SnSTe (Cm) by LDA => near-Fermi-level density of states (DOS, window half-width ≈ 0.4 eV) 0.287 states/eV per atom
TiRu2Ni (P4/mmm) by BEEF-vdW => lowest zone-centre optic mode frequency (negative when imaginary) 141.0 1/cm
RuO4 (ruthenium tetroxide) (C2/c), under 3 GPa by TASK => effective mass of electrons 2.55 m_e
LaBi2O4Cl (P4/mmm) by HSE => theoretical direct band gap 2.719 eV, reciprocal of the direction-averaged inverse hole effective mass 0.938 m_e, median optical transition energy 7.476 eV; vs measured: LaBi2O4Cl (P21/c): band gap 2.79 eV (powder, optical absorption edge)
HgBiAsSe (R3m) by PET-OMAD-S (machine-learned potential) => lowest zone-centre optic mode frequency (negative when imaginary) 18.34 1/cm
LuHf2NbO8 (I-4m2) by LMBJ => effective mass of electrons 1.50 m_e
MgCd2Zn2O5 (P1) by vdW-DF => theoretical band-gap energy 0.8 eV
α-KrF2 (I4/mmm), at 2 GPa by GLLB-SC (remark: doubtful: the differences between the cells may be largely numerical noise or rounding) => effective mass of electrons 1.40 m_e
C6H16ClN (P31c), under 1 GPa by CHGNet 0.3.0+D3(BJ) (machine-learned potential) => lowest zone-centre optic mode frequency (negative when imaginary) 29.63 1/cm
SbOBr (P4/nmm), +4.5% biaxial strain in the (001) plane, other dimensions held by HSE12 => theoretical band-gap energy 2.4 eV
murdochite-type Mg6MnO8 by vdW-DF2 (remark: doubtful) => reciprocal of the direction-averaged inverse hole effective mass 6.205 m_e
Ag2HgZrS2Te2 (C2) by GW (G0W0 from r2SCAN) => theoretical band-gap energy 1.2 eV
Zr3W2 (I4/mmm) by GGA-PBEsol => lowest zone-centre optic mode frequency (negative when imaginary) 62.55 1/cm
LiYO2 (P4/nmm) by rev-vdW-DF2 => effective mass of electrons 0.56 m_e
KVCl6 (F-43m), -1% uniaxial strain parallel to [111] by RS-DDH => theoretical band-gap energy 2.7 eV
WInO4 (P-3m1) by HSE => formation energy per atom -1.9 eV atom⁻¹
BaSi4O9 (C2) by r²SCAN => Hill shear modulus 47.02 GPa, VRH Young's modulus 128.4 GPa, Voigt-Reuss-Hill Poisson ratio ν_VRH 0.365, polycrystalline longitudinal sound velocity 7.339 km s⁻¹, S-wave velocity of the polycrystalline material 3.382 km s⁻¹
Sc4FeCo (P4/mmm) by BEEF-vdW => magnetic moment per atom 0.1 μB per atom
Zr2Ti2MoC4 (Cm), -4.5% equibiaxial strain in (001) by MS-PBEl => theoretical band-gap energy 0.0 eV
anti-La2O3-type magnesium nitride, -1.5% equibiaxial strain in (11-20) by optB88-vdW => reciprocal of the direction-averaged inverse hole effective mass 0.411 m_e
WSnO4 (Pnna), +1.2% shear strain between [010] and [001] by HSE => energy difference ΔE with respect to the unstrained lattice 0.401 meV/atom, σ_shear 0.774 GPa
Hf5Ga4 (P6_3/mcm) by GGA-PBEsol => theoretical band-gap energy 0.0 eV
2H beta-gallium selenide, -1% uniaxial strain parallel to [0001] by B3LYP => theoretical direct band gap 2.128 eV, median optical transition energy 5.927 eV; vs measured: unstrained GaSe (P63/mmc): smallest direct gap 1.97 eV (powder, diffuse reflectance)
Rb2PdNiH6 (P-3m1) by GGA-PBEsol (remark: without LO-TO splitting) => highest Γ-point phonon frequency 1515 1/cm